First-principles data

AlIn2AsSb2 in Imm2, selenium at the antimony position (Se(Sb)) (next to 4 In), under -4.5% of biaxial strain in the (001) plane ({001} on the underlying tetragonal axes), 10% Se by DFT (PBE) => calculated E_gap (HOMO-LUMO) 0.000 eV
SnAuCu, film, in (001) orientation,, about 13 Å thick, with Sb for the outermost Sn by AM05 (remark: doubtful) => density of states within about 0.2 eV of the Fermi energy 0.447 states/eV per atom
GaB2As3 in Imm2, (1 0 0)-oriented surface, 5.4 Å film by DFT (PBE) (remark: doubtful: the gap is so narrow that the bands may be crossed or inverted) => calculated bandgap 0.0 eV
Ru2LaP2 in I4/mmm by DFT (r2SCAN) => lattice constant a 4.026 Å, cell length c 10.96 Å; vs observed: a = 4.025, c = 10.662 Å (ThCr2Si2-type tetragonal, powder X-ray diffraction)
ZnHgCd2S4 in P3m1 by DFT (PBEsol) => lattice constant a 4.039 Å, cell length c 13.32 Å
AuAg3As4O12 in C2 by r²SCAN+D3(BJ)-ATM (remark: doubtful: it includes the strain energy of another functional's geometry) => energy of mixing ΔE_mix (reference states: AgAsO3 and AuAsO3, both in space group C2/c) 13.12 meV/atom
MnFe in P4/mmm, (110) surface, 3.4 Å film by DFT (PBE) (remark: doubtful) => electron work function 3.8 eV
SrSnP in P4/nmm by DFT (PBEsol) => formation enthalpy -0.8 eV atom⁻¹
yttrium monoaluminate, film, in (11-20) orientation,, about 8 Å thick (on the ordered crystal's own axes), with Se for the outermost O by HSE06@PBE => ionization energy 7.6 eV
NiFeB in Fmmm by DFT (PBEsol) => net magnetization 0.6 Bohr magnetons per atom
PdRbCsBrCl5 in Imm2 by hybrid DFT (HSE06) (remark: doubtful: it includes the strain energy of another functional's geometry) => energy of mixing ΔE_mix (reference states: CsRbPdCl6 and CsRbPdBr6, both in space group F-43m) 1.791 meV/atom
Sc4SbAs3Se8Te4 in R3m by DFT (LDA) => formation enthalpy -0.8 eV atom⁻¹